First-principles data

We ran PW91 on CdCu3O4 [P3m1] (remark: doubtful) and found that its V/N is 12.8 A^3/atom.

We ran PET-OMat-S (machine-learned potential) on CoNi2GeAl2 [P4mm] (+1.2% uniaxial strain along [110]) and found that its strain energy E_s is 0.747 meV/atom and its longitudinal stress in uniaxial tension (+) or compression (−) is 1.679 GPa.

When S6Se2W3Zr [Imm2, no. 44] is calculated with rev-vdW-DF2, the density of states within about 0.4 eV of the Fermi energy is 0.313 states/eV per atom.

When Si7Sn [Amm2, no. 38] is calculated with LDA, the frequency of the lowest Γ-point optical mode (negative values denote imaginary frequencies) is 61.11 1/cm.

We ran PET-OMAD-S (machine-learned potential) on CN2Ti3 [P-3m1, no. 164] (+1.5% biaxial strain in the (11-20) plane) and found that its strain energy E_s is 7.058 meV/atom and its average in-plane stress (σ_xx + σ_yy)/2 (tensile > 0) is 7.696 GPa.

When In6N5P [P3m1] (-1.6% biaxial strain in the (0001) plane) is calculated with r²SCAN, the out-of-plane strain normal to (0001) is 1.181 %.

We ran GGA-PBE on Ni3Pb2PtSi2 [Pm, no. 6] and found that its formation energy is -0.23 eV atom⁻¹.

When SnGe3O8 [C2/m] (+1% uniaxial strain along [001], other dimensions held) is calculated with GGA-PBEsol, the hole effective mass m_h* harmonically averaged over directions is 1.333 m_0.

When AlHf3PbZr3 [R-3, no. 148] is calculated with r²SCAN, the density of states within about 0.4 eV of the Fermi energy is 1.068 states/eV per atom.

When GeHfO4 [P-42_1m, no. 113] is calculated with MACE-MPA-0 (machine-learned potential), the bulk modulus is 187 GPa. In the lab, GeHfO4 (I41/a) shows a bulk modulus of 242 GPa (high-pressure angle-dispersive powder X-ray diffraction).

We ran AM05 on MgN2Si [R3m, no. 160] and found that its electron effective mass is 0.26 m_0.

When CdMgO3Zn [P2_1, no. 4] (-3% biaxial strain in the (001) plane) is calculated with MACE-MPA-0+D3(BJ) (machine-learned potential), the V/N is 13.0 A^3/atom.

We ran GGA-PBE on GaAlN2 [Cm] (-3.6% biaxial strain in the (100) plane) and found that its hole effective mass m_h* harmonically averaged over directions is 0.654 m_0, its strain energy E_s is 41.42 meV/atom and its average in-plane stress (σ_xx + σ_yy)/2 (tensile > 0) is -17.40 GPa.

We ran rev-vdW-DF2 on CdGeMg2O4 [P4mm, no. 99] (on the lattice of Mg2CdSnO4) and found that its average distance from each atom to its closest neighbor is 2.059 Å and its ⟨d⟩ from the Ge site to its 4 NNs is 2.144 Å.

When Hf2S2Se6TiZr [Cm, no. 8] is calculated with LDA, the density of states within about 0.4 eV of the Fermi energy is 0.195 states/eV per atom.

We ran MACE-MPA-0 (machine-learned potential) on AlAs2NP2 [P3m1, no. 156] (remark: doubtful: it relaxed to a cell whose proportions differ from the given one's by over 8%) and found that its Voigt–Reuss–Hill shear modulus is 10.58 GPa, its polycrystalline Young's modulus (Hill) is 29.21 GPa, its elastic modulus C11 is 87.63 GPa, its elastic modulus C12 is 61.06 GPa, its elastic modulus C13 is 11.41 GPa and its elastic modulus C33 is 54.76 GPa.

When Na2OSb2Ti2 [I4/mmm, no. 139] (+3.6% biaxial strain in the (110) plane) is calculated with GGA-PBE, the density of states within about 0.2 eV of the Fermi energy is 0.511 states/eV per atom, the largest single-site spin moment (m_max) is 0.000 μ_B, the strain energy E_s is 11.79 meV/atom and the average in-plane stress (σ_xx + σ_yy)/2 (tensile > 0) is 2.463 GPa.

We ran GGA-PBEsol on SnSi6C7 [R3m] (+2% biaxial strain in the (0001) plane) and found that its hole effective mass m_h* harmonically averaged over directions is 0.626 m_0, its strain energy E_s is 13.85 meV/atom and its average in-plane stress (σ_xx + σ_yy)/2 (tensile > 0) is 9.701 GPa.

We ran r²SCAN+D3(BJ) on AlB3N4 [Imm2] (at 1.5 GPa) and found that its calculated smallest direct gap is 3.302 eV.

We ran MACE-MPA-0 (machine-learned potential) on AlGaIn2O6 [Cm, no. 8] (+2.4% uniaxial strain along [100], other dimensions held) and found that its strain energy E_s is 3.723 meV/atom and its longitudinal stress in uniaxial tension (+) or compression (−) is 3.991 GPa.

When wurtzite CuCl [P63mc] (+1.6% uniaxial strain along [1-100]) is calculated with r²SCANh (remark: doubtful: it includes the strain energy of another functional's geometry), the strain energy E_s is 0.921 meV/atom.

We ran GGA-PBE on AgCuSn [I4mm, no. 107] and found that its V/N is 18.2 A^3/atom.

We ran GW (G₀W₀@PBEsol) on La2O2Te [I4/mmm, no. 139] and found that its calculated smallest direct gap is 3.615 eV.

We ran PET-OMat-S (machine-learned potential) on Ge5N8Si [Pm, no. 6] (-3.6% biaxial strain in the (001) plane, other dimensions held) and found that its strain energy E_s is 46.61 meV/atom and its average in-plane stress (σ_xx + σ_yy)/2 (tensile > 0) is -17.98 GPa.

We ran r²SCAN on S2SeZn3 [Cm, no. 8] (-1.6% uniaxial strain along [100]) and found that its calculated smallest direct gap is 2.358 eV.

We ran r²SCAN+rVV10 on Bi2GaSbTe6 [Cm, no. 8] (+0.75% biaxial strain in the (100) plane) (remark: doubtful) and found that its density of states within about 0.2 eV of the Fermi energy is 0.090 states/eV per atom.

We ran CHGNet 0.3.0 (machine-learned potential) on O6Pb2TiZr [P4mm, no. 99] (-1% uniaxial strain along [110]) and found that its strain energy E_s is -0.203 meV/atom and its longitudinal stress in uniaxial tension (+) or compression (−) is 0.091 GPa.

We ran GGA-PBE on In4SbAs2P [P-42m] and found that its mass per unit volume is 5.195 g/cm³, its average distance from each atom to its closest neighbor is 2.666 Å, its a is 6.253 Å, its c-axis length is 6.227 Å and its ⟨d⟩ from the In site to its 4 NNs is 2.706 Å.

We ran LDA on In2SeS [P-6m2] and found that its hole effective mass m_h* harmonically averaged over directions is 0.121 m_0.

We ran GGA-PBEsol on Al2B2MnV [Amm2, no. 38] (+2% biaxial strain in the (001) plane) and found that its longest B bond length in the first coordination shell is 1.739 Å and its out-of-plane strain normal to (001) is -1.718 %.

We ran GFN1-xTB (tight binding) on As5Ga8P3 [P2, no. 3] (-0.75% uniaxial strain along [100]) and found that its V/N is 23.3 A^3/atom.

We ran GFN1-xTB (tight binding) on AlB3N2P2 [R3m, no. 160] (at 6 GPa) (remark: doubtful: the gap is so narrow that the bands may be inverted) and found that its hole effective mass m_h* harmonically averaged over directions is 0.336 m_0.